Simulation summary

HSE06+D3(BJ) predicts that ordered W0.25Mo0.75S0.25Se1.75 (space group Pm) has a calculated Eg^dir of 1.751 eV.
Experimentally, LaGaO3 (Pnma) has a band gap of 4.4 eV. DD-RSH-CAM predicts that cubic perovskite LaGaO3 has a calculated Eg^dir of 5.833 eV.
LDA gives C27H20OSe2 (space group P-1) a calculated Eg^dir of 1.708 eV.
LDA predicts that C10H5ClS3 (space group P-1) has a calculated Eg^dir of 0.864 eV.
HSE06 predicts that SrCuSCl (space group P4/nmm) has a calculated Eg^dir of 2.276 eV.
B1WC predicts that LiZnCdGaSe4 (space group I-4) (+2.25% biaxial strain in the (110) plane, other dimensions held) has a calculated Eg^dir of 2.208 eV.
rev-vdW-DF2 gives P4SeO7 (space group P-1) (at 2 GPa) a calculated Eg^dir of 3.057 eV.
r2SCAN0 gives Cu2MgCl4 (space group Aem2) (at 2 GPa) a calculated Eg^dir of 3.980 eV.
CAM-B3LYP gives Bi2S2Se (space group R-3m) a calculated Eg^dir of 3.990 eV.
LC-ωPBE predicts that GeCl3F3Si (space group C2/m) (at 2 GPa) has a calculated Eg^dir of 11.93 eV.
evGW@r2SCAN gives C10H16N2O2 (space group P-1) a calculated Eg^dir of 6.168 eV.
HSE06 gives Ag2HgGeSOTe2 (space group P1) (under biaxial strain of -0.5% in the (001) plane) a calculated Eg^dir of 0.314 eV.
rev-vdW-DF2 predicts that Zr2TiPtS8 (space group P2/m) (uniaxially strained by +2.4% along [010]) has a calculated Eg^dir of 0.367 eV.
HSE06 predicts that HgCN2 (space group P21/c) (-1.5% biaxial strain in the (001) plane) has a calculated Eg^dir of 3.309 eV and a median energy of optical excitations of 7.693 eV.
mBEEF predicts that ScGe2SbTe5 (space group P3m1) (+2% biaxial strain in (0001), no Poisson relaxation) has a calculated Eg^dir of 0.525 eV.
In the lab, Bi2O2Se (I4/mmm) shows a hole mass of 0.3 m_e (single crystal, transverse, ARPES). HISS+SOC gives Bi2O2Se (space group I4/mmm) a calculated Eg^dir of 1.764 eV and a reciprocal of the direction-averaged inverse hole effective mass of 0.449 m_0.
PBE0 predicts that Cd3Hg3S2Te4 (space group Pm) has a calculated Eg^dir of 0.918 eV.
LMBJ predicts that corundum-type Mg4Ta2O9 (space group P-3c1) (under biaxial strain of +1.5% in the (0001) plane) has a calculated Eg^dir of 5.936 eV.
HSE06 gives Sr3SnSe (space group Pm-3m) a calculated Eg^dir of 0.343 eV.
HSE12s predicts that HfZr2Se6 (space group P-31c) (-1% biaxial strain in the (0001) plane) has a calculated Eg^dir of 1.633 eV.
HSE06 predicts that Li2YSbS4 (space group I-4m2) has a calculated Eg^dir of 0.328 eV.
Experimentally, Sr2Ta2O7 (Cmcm) has a band gap of 4.6 eV. HSE06 predicts that Sr2Ta2O7 (space group C2/m) has a calculated Eg^dir of 6.250 eV.
HSEsol gives LiLuNiGe (space group F-43m) a calculated Eg^dir of 1.267 eV and a reciprocal of the direction-averaged inverse hole effective mass of 0.226 m_0.
Experiment gives GeO2 (rutile, P42/mnm) an optical gap of 5.35 eV (direct-allowed transition). DD-RSH-CAM+SOC gives GeO2 (space group C2/m) a calculated Eg^dir of 9.442 eV.